Simulation summary

crystal	symmetry	case	functional	remark	result	expt.
rhombohedral cesium germanium triiodide	-	-	r2SCAN0	-	volume 44.7 Å³/atom	volume = 42.79 Å³/atom (293 K, diffraction)
monoclinic RbInS2	C2/c, No. 15	on the r2SCAN+rVV10 structure	HISS	-	calculated band gap 3.77 eV	-
ferroelectric LiTaO3	R3c	on the r2SCAN structure	an optimally tuned hybrid with spin-orbit coupling	-	calculated least direct gap 5.96 eV	smallest direct gap = 4.9 eV (298 K)
siderite (FeCO3)	R-3c	-	PBE0	of the electrons alone, at long wavelengths	refractive index 1.78; birefringence 0.217	refractive index = 1.789 (calcite type, geometric mean of ordinary (twice) and extraordinary indices), size of the birefringence = 0.24 (siderite, at 589 nm)
211 MAX phase Ti2AlC	-	-	optB88-vdW	-	longitudinal speed of sound 8.47 km/s; transverse speed of sound 5.29 km/s; Debye temperature 721 K	longitudinal speed of sound = 8500 m/s (211 MAX phase), transverse speed of sound = 5.423 km/s (polycrystal, resonant ultrasound spectroscopy), Debye temperature = 746 K (211 MAX phase, calorimetric)
chalcopyrite silver aluminium selenide	-	-	r²SCAN	-	formation energy -0.74 eV/atom	-
tetragonal BTO	-	-	optB86b-vdW	-	volume 12.9 Å³/atom	volume = 12.85 Å³/atom (diffraction)
CaAlSiN3	Cc	-	HSE06+D3	-	calculated least direct gap 4.79 eV	CaAlSiN3 (orthorhombic, Cmc21): band gap = 4.91 eV
CoSb3	Im-3	-	PET-MAD, Reuss's bound at 300 K, on a structure that the potential relaxed and DFT didn't	-	bulk modulus 84 GPa	bulk modulus = 84 GPa (skutterudite)
hexagonal cerium sesquioxide	-	-	r2SCAN0	-	spin moment of Ce 0.93 μB	-
hexagonal Fe2BP3O12	P63/m, No. 176	-	PBE+U	-	volume 12.1 Å³/atom	volume = 11.52 Å³/atom (293 K, diffraction)
antifluorite magnesium plumbide	-	-	B3LYP	-	elastic constant C33 74.7 GPa; elastic constant C44 31.5 GPa; elastic constant C66 31.5 GPa	C44 = 30.9 GPa
spinel iron chromium sulfide	Fd-3m, No. 227	-	RPBE	-	formation energy -0.60 eV/atom	formation enthalpy = -566.8 kJ/mol (daubreelite, 298.15 K)
orthorhombic GdNi	Cmcm, No. 63	-	r2SCANh	-	magnetic moment 3.75 μB/atom	saturation moment per atom = 3.6 μB (orthorhombic CrB type, earlier magnetization measurement)
ScCo2	Fd-3m	-	r2SCANh	in its own antiferromagnetic order	magnetic moment 0.00 μB/atom	-
chalcopyrite zinc silicon phosphide	-	-	HSE06	-	electronic permittivity 8.86	electronic permittivity = 9.4 (in the basal plane)
KCu4AsS4	P21	-	SCAN	-	volume 19.2 Å³/atom	volume = 19.65 Å³/atom (293 K, diffraction)
mullite-type Bi2Fe4O9	-	-	r2SCANh	-	calculated least direct gap 3.02 eV	Bi2Fe4O9 (Pbam): smallest direct gap = 2.8 eV (film, optical)
monoclinic MnSiO3 (manganese metasilicate)	P21/c, No. 14	-	r2SCAN+D3	D3 may have made this false; in its own antiferromagnetic order	magnetic moment 0.00 μB/atom	-
holmium orthoferrite (HoFeO3)	-	-	r2SCANh	4f levels left out	calculated band gap 3.06 eV	optical gap = 2.07 eV (taking the gap as direct, at room temperature, from a Tauc plot of absorbance, on a polycrystal)
T′-phase neodymium cuprate	-	on the r2SCAN+rVV10 structure	HSE06	on the structure from r²SCAN+rVV10, of the electrons alone, at long wavelengths	refractive index 2.17; birefringence 0.265	-
orthorhombic BaHgSe2	Pmc21, No. 26	-	rVV10	-	lattice constant a 4.429 Å; lattice constant b 15.128 Å; lattice constant c 7.698 Å	a = 4.358, b = 14.881, c = 7.59 Å (153 K, diffraction, on the paper's own axes)
inverse Heusler Fe2CoSi	F-43m, No. 216	-	RPBE	-	formation energy -0.34 eV/atom	-
InI	Cmcm	-	LDA	-	electronic permittivity 12.3	electronic permittivity = 7.7